DFT results

According to PET-MAD-S 1.6 (machine-learned potential), Mo1 Pd2 [Immm, No. 71] has an atomic volume of 14.8 Å^3/atom.

At the PBEsol+D3 level, P2Te3 [C2/m] shows an atomic volume of 25.0 Å^3/atom.

At the HISS+SOC level, Ba2As [Fm-3m] shows a D(E) averaged from about 0.2 eV below to about 0.2 eV above EF of 0.483 states/eV per atom and an average Fermi velocity of 5.026 10⁵ m/s.

According to PET-OMAD-S (machine-learned potential), ordered Mo0.5W0.5N [P-6m2, No. 187] has an atomic volume of 11.5 Å^3/atom.

At the DFT-HSE06 level, Ruddlesden-Popper dibarium stannate shows a calculated E_gap of 4.43 eV.

According to DFT-HSE06, Ga1 Sc1 Si1 Zn1 [Pmmm, No. 47] (remark: doubtful: it includes the strain energy of another functional's geometry) has a heat of formation of -0.41 eV/atom.

At the r2SCAN+D3(BJ) level, ordered As2Se1.5Te1.5 [Cm, No. 8] shows a unit cell dimension a of 19.67 Å, a b-axis lattice constant of 3.903 Å, a c of 6.774 Å, a ρ of 5.915 g cm⁻³, a mean nearest-neighbor separation of 2.679 Å and a lattice angle β of the conventional cell of 96.95 °.

At the r2SCAN+rVV10 level, beta-cristobalite silicon(IV) oxide [I-42d, No. 122] (+1% uniaxial strain along [110]) shows a strain energy of -0.081 meV per atom and a stress along the uniaxial loading direction (positive for tension) of 0.510 GPa.

At the DFT-PBEsol level, Mg3 N4 Sn1 Sr1 [Cm, No. 8] shows a bulk modulus B0 of 101 GPa.

According to GFN1-xTB (tight binding), Ag2 I4 Se1 [I4/m, No. 87] has a hole effective mass (harmonic mean over directions) of 1.350 m0, a GH of 6.86 GPa, a Hill-averaged Young's modulus of 17.41 GPa, an elastic tensor component C11 of 22.91 GPa and an elastic tensor component C12 of -0.41 GPa.

According to MACE-MPA-0 (machine-learned potential), In4Co4BiSb3 [P-43m] has an atomic volume of 20.2 Å^3/atom.

According to PET-OMat-S+D3(BJ) (machine-learned potential), CaAuP [Cmcm] has a Γ-point frequency of the computational cell's topmost phonon branch of 330.9 1/cm.

According to DFT-r2SCAN, F6 Mg1 Zn2 [P-31m, No. 162] (at 8 GPa) has a calculated min. direct gap of 5.908 eV.

At the DFT-r2SCAN level, Au1 Br1 O2 Sr2 [R-3m, No. 166] shows a unit cell dimension a of 4.072 Å, a c of 29.07 Å, a ρ of 5.778 g cm⁻³ and a mean nearest-neighbor separation of 2.355 Å.

According to HISS, TaRh2Zn [P4/mmm] has a bulk modulus B0 of 189 GPa.

According to DFT-HSE06, hexagonal palladium monotelluride (-0.75% uniaxial strain along [0001]) has a D(E) averaged from about 0.2 eV below to about 0.2 eV above EF of 0.391 states/eV per atom, a strain energy of 0.420 meV per atom and a stress along the uniaxial loading direction (positive for tension) of -0.868 GPa.

According to optPBE-vdW, ordered RbLi2P0.5Sb0.5 [Pmm2, No. 25] (remark: without LO-TO splitting) has a top zone-centre optical mode of 446 1/cm.

According to PET-OMat-S (machine-learned potential), C2 Hf4 Sb1 Te1 [P-6m2, No. 187] has a GH of 80.48 GPa, a Hill-averaged Young's modulus of 203.4 GPa, an elastic tensor component C11 of 231.0 GPa, an elastic tensor component C12 of 81.04 GPa, an elastic tensor component C13 of 109.3 GPa and an elastic tensor component C33 of 231.2 GPa.

According to DFT-r2SCAN, ordered TiIn0.5Al1.5 [Cmmm, No. 65] has an intrinsic resistivity at 300 K of 14.9 μΩ-cm.

According to MACE-MPA-0+D3(BJ) (machine-learned potential), As1 Ca1 Cl1 Mg1 [R-3m, No. 166] has a lowest ω_opt(Γ) (< 0 if imaginary) of 67.96 1/cm.

According to r2SCAN0, ordered In0.4Ga0.6As0.4Sb0.6 [R3m, No. 160] (-0.5% biaxial strain in the (10-10) plane) has an atomic volume of 28.0 Å^3/atom.

According to MACE-MPA-0 (machine-learned potential), Br2 Cu1 F2 K2 [C2/m, No. 12] has a lowest ω_opt(Γ) (< 0 if imaginary) of -46.06 1/cm.

According to DFT-PBEsol, ordered In0.8Ga0.2P0.6Sb0.4 [R3m, No. 160] (at 4 GPa) has an atomic volume of 26.1 Å^3/atom.

At the PET-MAD-S 1.6 (machine-learned potential) level, AlB3P2Sb2 [Cmm2] shows a heat of formation of 0.14 eV/atom.

According to DFT-r2SCAN, Ag1 Ba2 P1 [R-3m, No. 166] has a heat of formation of -0.78 eV/atom.

According to DFT-r2SCAN, C2 Si1 Ti1 [P-4m2, No. 115] (+2% uniaxial strain along [001]) has a mean ε_trans of -0.614 %.

At the DFT (LDA) level, Al3 Rh1 S6 [R-3, No. 148] shows a bulk modulus B0 of 86 GPa.

At the PET-OMat-S (machine-learned potential) level, Ag1 Mo1 Ta1 W1 [Cmm2, No. 35] shows an atomic volume of 16.8 Å^3/atom.

At the DFT (LDA) level, As2 Ca1 Mg2 [P-3m1, No. 164] shows an atomic volume of 22.1 Å^3/atom. In experiments on it, the volume is 23.26 Å³/atom (diffraction).

According to DFT-HSE06, Be2 Cd2 Hg1 S5 [R3m, No. 160] has a unit cell dimension a of 3.839 Å, a c of 48.90 Å, a ρ of 4.820 g cm⁻³ and a mean nearest-neighbor separation of 2.276 Å.

At the DFT-r2SCAN level, Li1 S2 Y1 [R-3m, No. 166] shows a unit cell dimension a of 3.904 Å, a c of 18.48 Å, a ρ of 3.268 g cm⁻³ and a mean nearest-neighbor separation of 2.728 Å. Experimentally, it has a = 3.898, c = 18.56 Å.

According to DFT-r2SCAN, Al1 Mn1 Ru1 [P4/nmm, No. 129] (on the lattice of MnFeAl) has a D(E) averaged from about 0.2 eV below to about 0.2 eV above EF of 0.976 states/eV per atom.